{"compound": "Mg₄CuZn", "space_group": "I422", "system": "(100) surface plane, 13.1 Å thick", "method": "DFT (PBEsol)", "surface energy [J/m²]": 1.03}
{"compound": "Ni2SiO4", "space_group": "Fd-3m", "system": "Zr substituting for Ni, 1 in 16", "method": "PBEsol+SOC", "net spin moment of the cell [μB]": 27.96, "largest spin moment on one atom [μB]": 1.534, "largest orbital moment on one atom, in size [μB]": 0.156}
{"compound": "V₃Al", "space_group": "Cmmm", "method": "DFT (r2SCAN)", "lattice constant a [Å]": 3.069, "lattice constant b [Å]": 4.237, "lattice constant c [Å]": 8.428}
{"compound": "VSn2Se6", "space_group": "C2/m", "system": "sheet, 2 layers", "method": "r2SCAN+D3(BJ)", "net magnetic moment [μB per atom]": 0.11}
{"compound": "SrNi₂Si₂", "space_group": "I4/mmm", "system": "v_Ni⁰, 25-atom cell, chemical potentials of the pure elements", "method": "hybrid DFT (HSE06)", "remark": "doubtful: it includes the strain energy of another functional's geometry", "formation energy [eV]": 1.38}
{"compound": "MgAg2TiS4", "space_group": "I-4", "method": "BEEF-vdW", "remark": "doubtful: it includes the strain energy of another functional's geometry", "formation energy [eV per atom]": -0.91}
{"compound": "Hf5Ru4In", "space_group": "P4/mmm", "system": "(110) surface, 9.0 Å film", "method": "DFT (r2SCAN)", "work function [eV]": 4.35}
{"compound": "SrCaSiGeN2", "space_group": "Pm", "method": "N12", "volume [Å³ per atom]": 15.9}
{"compound": "K2MgC2O6", "space_group": "R-3m", "system": "neutral O vacancy, 33-atom cell, from the pure elements", "method": "hybrid DFT (HSE06)", "remark": "doubtful: it includes the strain energy of another functional's geometry", "formation energy [eV]": 5.04}
{"compound": "magnesium metagermanate ilmenite", "method": "TM", "calculated band gap [eV]": 4.06, "lab value": "MgGeO3 (Pbca): optical gap = 5.68 eV (polycrystal, 295 K, diffuse reflectance)"}
{"compound": "VPt3", "space_group": "P21/m", "system": "(001) surface, 8.9 Å film", "method": "MEAM (force field)", "surface energy [J/m²]": 2.24}
{"compound": "MnN4H8Cl2", "space_group": "C2/m", "method": "hybrid DFT (HSE06)", "calculated widest gap near the Fermi level [eV]": 4.857, "calculated gap between filled and empty levels [eV]": 4.857, "largest spin moment on one atom [μB]": 4.505}
{"compound": "ordered Hf₀.₅Zr₀.₅SnS₄", "space_group": "C2/m", "system": "Se_S (next to 1 Hf, 1 Sn and 1 Zr), site fraction 1/16", "method": "DFT (r2SCAN)", "lattice constant a [Å]": 12.84, "lattice constant b [Å]": 7.353, "lattice constant c [Å]": 7.371, "mean distance from the doped site to its 3 nearest neighbours [Å]": 2.707, "change in volume per atom [%]": 0.809}
{"compound": "GaGe₂Sb", "space_group": "I-42d", "system": "(110) surface plane, 8.4 Å thick", "method": "DFT (LDA)", "remark": "doubtful: it includes the strain energy of another functional's geometry", "surface energy [J/m²]": 0.87}
{"compound": "Ca₃Pd₂Ga₃Ge", "space_group": "P-62m", "system": "(10-10) surface plane, 12.6 Å thick", "method": "DFT (r2SCAN)", "work function [eV]": 2.80}
{"compound": "La₂AsTe", "space_group": "P4/mmm", "system": "(110) surface plane, 12.5 Å thick", "method": "DFT (PBEsol)", "surface energy [J/m²]": 0.51}
{"compound": "Mg₄Co", "space_group": "C2/c", "system": "(001) surface plane, 15.6 Å thick", "method": "MACE-MPA-0 (machine-learned potential)", "surface energy [J/m²]": 0.69}
{"compound": "LuGe₂TaO₈", "space_group": "I-4", "system": "N_O (site 2 of 2), site fraction 1/16", "method": "DFT (r2SCAN)", "net spin moment of the cell [μB]": 1, "largest spin moment on one atom [μB]": 0.637}
{"compound": "Sc₄InGaN₆", "space_group": "Pmm2", "system": "v_Sc⁰ (site 4 of 4), 24-atom cell, chemical potentials of the pure elements", "method": "WC", "remark": "doubtful: it includes the strain energy of another functional's geometry", "formation energy [eV]": 9.62}
{"compound": "rhombohedral aluminum carbide", "method": "DD-RSH-CAM", "calculated widest gap near the Fermi level [eV]": 2.312, "calculated gap between filled and empty levels [eV]": 2.312, "lab value": "band gap = 2.3 eV (single crystal, optical absorption)"}
{"compound": "SrPuO₄", "space_group": "R-3m", "method": "r2SCAN+SOC", "remark": "doubtful", "density of states within about 0.4 eV of the Fermi level [states/eV per atom]": 0.391}
{"compound": "TiAu8", "space_group": "I4/mmm", "system": "neutral Au vacancy (next to 11 Au and 1 Ti), 27-atom cell, Au-rich", "method": "DFT (r2SCAN)", "formation energy [eV]": 0.49}
{"compound": "Mo₂GaC MAX phase", "system": "Li_Mo, site fraction 1/16", "method": "MACE-MPA-0 (machine-learned potential)", "substitution energy [eV]": 0.26}
{"compound": "Ru₃Co₂Al₅", "space_group": "P2/m", "method": "hybrid DFT (HSE06)", "density of states within about 0.4 eV of the Fermi level [states/eV per atom]": 0.346}